At the DFT (PBE) level, CaLa2Co6 (I4_1/amd) shows a largest atom-resolved magnetic moment of 1.18 μB, a magnetisation μ0M of 0.43 T, a Fermi-level spin polarization magnitude of 60 % and an E(lowest non-FM order) − E(FM) of 27 meV per magnetic atom. At the r2SCAN+rVV10 level, Cs2NaCuSe6 (C2) shows a density of 4.45 g/cm3 and an E_coh of 2.99 eV per atom. At the the Bethe-Salpeter equation (on r2SCAN's bands) level, LiBeCl3 (C222_1) shows a BSE binding energy of the lowest singlet exciton of 1.347 eV, a first bright exciton energy above S1 of 0.000 meV, a total oscillator strength of the lowest bright exciton of 0.22 per nm³, an oscillator strength of the first bright exciton along its strongest polarization direction of 0.7 per nm³ and a singlet–triplet energy gap ΔEST of 248.2 meV. In the lab, Ba2EuNbO6 (Fm-3m) shows a density of 6.75 g/cm³. According to DFT (PBE), double perovskite Ba2EuNbO6 (Fm-3m) has a density of 6.45 g/cm3, an energy relative to competing phases of 11 meV/atom, an E_coh of 6.03 eV per atom and a density of states at the Fermi level of 0.79 per eV per atom. At the DFT (r2SCAN) level, Sc3Ir3BeSi2 (P-62m) shows a magnetic moment per atom of 0.00 μB/atom. At the r2SCAN+rVV10 level, CsBiZrS4 (Pmc2_1) shows a magnetic moment per atom of 0.00 μB/atom. According to DFT (r2SCAN), Fe6ZnGa (P-6m2) has a magnetic moment per atom of 1.88 μB/atom. At the DFT (r2SCAN) level, Sc2FeRh4AlB2 (P4/mbm) shows a heat of formation of -0.90 eV per atom. According to hybrid DFT (HSE06), RbKGe2Cl6 (Pm) has a calculated minimum direct energy gap of 4.57 eV. According to DFT (r2SCAN), La2CuNiO6 (P2_1/c) has a largest atom-resolved magnetic moment of 0.91 μB, a magnetisation μ0M of 0.06 T and a Fermi-level spin polarization magnitude of 21 %. Experimentally, Na3Sr3GaP4 (P63mc) has a volume of 25.49 Å³/atom (diffraction). At the r2SCAN+rVV10 level, Na3Sr3GaP4 (P63mc) shows a V/N of 25.2 A^3/atom. According to hybrid DFT (HSE06), Tl2CdSnS4 (Pmma) has a calculated minimum direct energy gap of 0.83 eV. According to DFT (r2SCAN), GeNBr (Pca2_1) has a V/N of 21.7 A^3/atom. At the r2SCAN+rVV10 level, Li4NbSe2Cl3 (P63/mmc) shows a calculated E_gap of 1.35 eV. At the DFT (r2SCAN) level, BeVO2(AsO4) (Fdd2) shows a heat of formation of -2.10 eV per atom. At the hybrid DFT (HSE06) level, RbGeIO6 (P312) shows a heat of formation of -1.03 eV per atom. At the r2SCAN+U level, NaCr2O4 (Imma) shows a largest atom-resolved magnetic moment of 2.37 μB, a magnetisation μ0M of 0.76 T, a Fermi-level spin polarization magnitude of 100 % and an E(lowest non-FM order) − E(FM) of 12.9 meV per magnetic atom. According to DFT (r2SCAN), Cr4OS5 (C2) has a largest atom-resolved magnetic moment of 2.49 μB, a magnetisation μ0M of 0.00 T and an E(lowest non-FM order) − E(FM) of -15 meV per magnetic atom. According to DFT (r2SCAN), CoAlSi (Cmce) (no spin) has a heat of formation of -0.34 eV per atom. At the DFT (r2SCAN) level, CaReB3 (P2_1/m) shows a magnetic moment per atom of 0.00 μB/atom. According to r2SCAN+U+rVV10, Be2MnI6 (Ibam) has a heat of formation of -0.67 eV per atom. According to r2SCAN+rVV10, Pb2PtI6 (P2_1/c) has a density of 6.51 g/cm3 and an E_coh of 2.85 eV per atom. Measurements on AlF3 (R-3c) find a density of 3.07 g/cm³ (288 to 298 K) and a cohesive energy of 510 kcal/mol (298 K). At the DFT (r2SCAN) level, AlF3 (P2_13) shows a density of 3.25 g/cm3 and an E_coh of 5.30 eV per atom. At the DFT (PBE) level, Ir2ZrGa (I4/mmm) shows a V/N of 16.1 A^3/atom. According to r2SCAN+U, ZnCo3Fe8O16 (Pm) has a largest atom-resolved magnetic moment of 3.97 μB, a magnetisation μ0M of 0.35 T and an E(lowest non-FM order) − E(FM) of -151 meV per magnetic atom. In experiments on CuGaSe2 (I-42d), the formation enthalpy is -316.6 kJ/mol. At the hybrid DFT (HSE06) level, CuGaSe2 (Pmc21) shows a heat of formation of -0.62 eV per atom. According to r2SCAN+U, Ac2NiPdO6 (P21/c) has a heat of formation of -2.42 eV per atom. At the G₀W₀@HSE06 level, NaNiF3 (Cmcm) shows a minimum spin-conserving direct band gap (HSE06+G0W0) of 8.73 eV, a spin splitting of the conduction band edge (HSE06+G0W0) of 0.00 eV, a G0W0 quasiparticle band gap with an HSE06 starting point of 8.71 eV and a VBM spin splitting (G0W0, HSE06 starting point) of 0.00 eV. According to hybrid DFT (HSE06), KCaBi (P-62m) has a calculated minimum direct energy gap of 0.61 eV. At the DFT (r2SCAN) level, La2CuTcO6 (P2_1/c) shows a magnetic moment per atom of 0.00 μB/atom. At the DFT (PBE) level, HoPt2Ge2 (P21/c) shows a shear modulus of 31 GPa and a Young modulus of 87 GPa. At the DFT (PBEsol) level, NaNbO2 (P6_3/mmc) shows a heat of formation of -2.29 eV per atom.